Computed values

According to PET-OMat-S (machine-learned potential), MgSn5 (Cmmm) has a heat of formation of -0.01 eV per atom.
At the HSE06 level, Sc2Zn3Ge (R-3m) shows a heat of formation of -0.42 eV per atom.
At the r2SCAN level, Ga2BN2P (Imm2) shows a heat of formation of -0.51 eV per atom.
According to HSE06, CoNiSi2 (P4mm) (remark: doubtful: it includes the strain energy of another functional's geometry) has a heat of formation of -0.33 eV per atom.
At the RPA@r²SCAN level, Ti2As (P4/nmm) shows a heat of formation of -0.85 eV per atom.
According to PBEsol, LaCuC2 (Amm2) has a heat of formation of -0.02 eV per atom.
According to SCAN, WVSiGe3 (Amm2) has a heat of formation of -0.12 eV per atom.
At the PBEsol level, ordered Hf0.5Zr0.5RuSb (P-4m2) shows a heat of formation of -0.54 eV per atom.
According to LDA, K2HSCl (P21/m) has a heat of formation of -1.48 eV per atom.
According to r²SCAN+SOC, NbVN (P4/nmm) has a heat of formation of -1.00 eV per atom.
At the PBEsol level, ordered Hf0.5Ti0.5SnC2 (P3m1) shows a heat of formation of 0.34 eV per atom.
At the PET-OMAD-S (machine-learned potential) level, Na2ZnSiTe4 (I-4) shows a heat of formation of -0.45 eV per atom.
At the OFR2 level, In6BiSbTe4 (C2/m) (remark: doubtful: it includes the strain energy of another functional's geometry) shows a heat of formation of -0.26 eV per atom.
At the SevenNet-0 (machine-learned potential) level, Mn2FeAl3 (P4/mmm) shows a heat of formation of -0.32 eV per atom.
According to r²SCAN+rVV10, Li4SrSb2 (R-3m) has a heat of formation of -0.91 eV per atom.
According to SevenNet-l3i5 (machine-learned potential), K2CaPbO4 (P2/m) has a heat of formation of -1.70 eV per atom.
At the PBEsol level, Ta2CrCo (Fm-3m) shows a heat of formation of -0.10 eV per atom.
At the LDA level, In7As4Sb3 (R3m) (remark: doubtful: it includes the strain energy of another functional's geometry) shows a heat of formation of -0.14 eV per atom.
At the PET-OMat-S (machine-learned potential) level, Mo7Al (Cmmm) shows a heat of formation of -0.01 eV per atom.
At the PET-OMAD-S (machine-learned potential) level, HfPdAgCd (F-43m) shows a heat of formation of -0.33 eV per atom.
At the r2SCAN level, ZnSiBi2 (I-42d) shows a heat of formation of 0.20 eV per atom.
At the LDA level, ordered Cs0.5K0.5MgAs (P4mm) shows a heat of formation of -0.72 eV per atom.
At the LDA level, InGa3P3Bi (R3m) (remark: doubtful: it includes the strain energy of another functional's geometry) shows a heat of formation of -0.15 eV per atom.
At the HSE06 level, ordered Ga0.75Al0.25P0.75As0.25 (R3m) (remark: doubtful: it includes the strain energy of another functional's geometry) shows a heat of formation of -0.54 eV per atom.
At the r²SCAN+SOC level, ZrHf2Ru (P4mm) shows a heat of formation of -0.34 eV per atom.
As measured, Pt2Si (I4/mmm) has a formation enthalpy of -190 kJ/mol (298.15 K, calorimetry). At the rVV10 level, Pt2Si (Immm) shows a heat of formation of -0.34 eV per atom.
According to RPA@r²SCAN, KBC (P-6m2) (remark: doubtful: it includes the strain energy of another functional's geometry) has a heat of formation of 0.14 eV per atom.
At the PET-MAD-S 1.6+D3(BJ) (machine-learned potential) level, RbAsTe2 (R3m) shows a heat of formation of -0.50 eV per atom.
At the PBEsol level, Sr2Y2CuAgSe6 (Amm2) shows a heat of formation of -1.56 eV per atom.
At the vdW-DF3-opt2 level, NbPt2S3Se3 (P3m1) shows a heat of formation of -0.58 eV per atom.
According to LDA, SrAsPN4 (Cc) (remark: doubtful: it includes the strain energy of another functional's geometry) has a heat of formation of -0.67 eV per atom.
At the HSE06 level, Mg2SiGe2 (Cm) shows a heat of formation of 0.10 eV per atom.